Simulation summary

formula, symmetry, system, measured, functional, remark, result
Pb2BiTaO6, Fm-3m, -, -, r²SCAN, -, hole eff. mass (directional harmonic avg.) 0.334 m0
orthorhombic Rh3AgB4, #25, +1.5% [001] uniaxial strain, -, PET-OMAD-S (machine-learned potential), doubtful: it relaxed to a cell whose proportions differ from the given one's by over 8%, "strain energy per atom 1.539 meV/atom; σ (uniaxial, tension positive) 3.018 GPa"
δ-tungsten mononitride, -, -, -, GGA-PBE, without LO-TO splitting, highest optical phonon frequency at Γ 458 cm⁻¹
trigonal HfPtSe4, #164, -, -, PBE+D3(BJ), -, crystal density 8.505 g/cm3; avg. NN distance rNN 2.593 Å; lattice parameter a 3.721 Å; c-axis length 11.23 Å; average nearest-neighbor distance at the 6-coordinate Hf site 2.673 Å
CdZnO2, P-4m2, +1.2% biaxial strain in the (001) plane, -, GGA-PBEsol, -, softest optical mode frequency at q = 0 (negative if unstable) 96.89 cm⁻¹
cubic LaPb3, #221, fixed LaSn3 cell, -, rev-vdW-DF2, "doubtful: the k-mesh, or the interpolation on it, may be too coarse", electronic DOS in a window of about ±0.2 eV centered on the Fermi energy 0.661 states/eV per atom; Fermi-surface average of vF 5.275 10⁵ m/s
HfSn3O8, C222, -, -, r²SCAN, -, electron band mass 0.34 m0
orthorhombic Y2V2Rh3Al7, #63, -, -, GGA-PBE, -, largest on-site spin moment 1.090 μB
tetragonal MnPdPtNi9, #99, -, -, GGA-PBE, doubtful: it includes the strain energy of another functional's geometry, ΔHf -0.02 eV atom⁻¹
orthorhombic W2ZrTiN4, #25, -, -, PET-OMat-S (machine-learned potential), -, atomic volume 10.5 Å³ per atom
monoclinic SbGaAs2, #8, -, -, MACE-MPA-0 (machine-learned potential), -, softest optical mode frequency at q = 0 (negative if unstable) 36.79 cm⁻¹
β-zirconium monosilicide, #63, under biaxial strain of -0.75% in the (010) plane, -, GGA-PBE, -, electronic DOS in a window of about ±0.2 eV centered on the Fermi energy 0.278 states/eV per atom; strain energy per atom 2.088 meV/atom; half-trace of the in-plane stress tensor (compression negative) -2.555 GPa
trigonal B2AlP2As, #156, +1.2% [0001] uniaxial strain, -, PET-MAD-S 1.6 (machine-learned potential), without LO-TO splitting, highest optical phonon frequency at Γ 732 cm⁻¹
MoSeTe, P-3m1, -1.2% biaxial strain in the (0001) plane, -, PBE+D3(BJ), -, atomic volume 21.5 Å³ per atom
trigonal Mg2Br3I, #156, -, -, HSE06@PBE, -, calculated band gap Eg 3.97 eV
Cu3Au-type Pt3Mn, -, -, volume 14.80 Å³/atom (diffraction), GGA-PBE, -, atomic volume 15.1 Å³ per atom
cubic MnRhNiSn, #216, -, "MnRhNiSn (L2_1 Heusler, Fm-3m): saturation moment per atom 1.01 μB", LDA, -, net spin moment 1.03 μB/atom
trigonal In2PAs, #156, "uniaxially strained by -1.5% along [0001], zero transverse strain", -, GGA-PBEsol, without LO-TO splitting, highest optical phonon frequency at Γ 308 cm⁻¹
tetragonal Al5P3As2, #119, -, -, GGA-PBE, -, calculated minimum direct energy gap 1.575 eV
monoclinic silicon dioxide, #15, -3% [001] uniaxial strain, "SiO2 (amorphous): electron mass 0.5 m_e (film, tunnelling effective mass, thermally grown thin oxide, Fowler-Nordheim tunnelling)", GGA-PBE, -, electron band mass 0.54 m0
HfTaTe4, -, "freestanding sheet, biaxially strained in plane by +2%", -, GGA-PBEsol, -, calculated band gap Eg 0.00 eV
orthorhombic titanium orthosilicate, #65, -, -, GGA-PBEsol, -, polycrystalline transverse sound velocity 5.930 km s⁻¹; Debye temperature from elastic wave velocities 939.2 K
tetragonal TaMoC2, #123, -2% [110] uniaxial strain, -, AM05, -, atomic volume 10.4 Å³ per atom
Ti3Nb3C2N4, P3m1, -, -, revPBE, -, calculated band gap Eg 0.00 eV